Formula	Symmetry	Case	Theory	Remark	Result	measured
PtS8Sn2Ti	P-3m1, trigonal	In_Sn, substitution level 1/6	r2SCAN+D3(BJ)	-	substitutional energy 0.54 eV	-
Al2LaPd5	I4/mmm, tetragonal	(100)-oriented surface, 6.2 Å thick layer	HSE06	doubtful	density of states N(E) averaged over approximately E_F ± 0.2 eV 0.281 states/eV per atom	-
LaY2PS2	P1	-	r2SCAN	-	density of states N(E) averaged over approximately E_F ± 0.4 eV 0.383 states/eV per atom; enthalpy of mixing ΔH_mix from the C2/m end members Y3PS2 and La3PS2 19.63 meV per atom	-
ordered PbS0.5Se0.5	I41/amd, tetragonal	(110)-oriented surface, 10.6 Å thick layer	HISS+SOC	doubtful: the gap is so narrow that the bands may be crossed or inverted	computed band-gap energy 0.09 eV	bulk PbS0.5Se0.5 (alloy, Fm-3m): band gap = 0.33 eV (300 K)
Bi2La3Te	P-3m1, trigonal	Te_i×, pure-element reservoirs, 24-atom supercell	LDA	doubtful: it includes the strain energy of another functional's geometry	formation energy E_f 0.85 eV	-
chalcopyrite CuInTe2	-	-	DD-RSH-CAM	-	computed widest band gap in the vicinity of the Fermi level 1.147 eV; computed energy of the lowest unoccupied state relative to the highest occupied state 1.147 eV	band gap = 0.96 eV (approximate)
CaRuCoAs2	I-4m2	(100) surface, 5.9 Å film	HSE12s	-	density of states N(E) averaged over approximately E_F ± 0.2 eV 0.411 states/eV per atom	-
O4PdSr2	Pbam, orthorhombic	(010)-oriented surface, 4.9 Å thick layer	r2SCAN	-	electron affinity χ 2.83 eV	-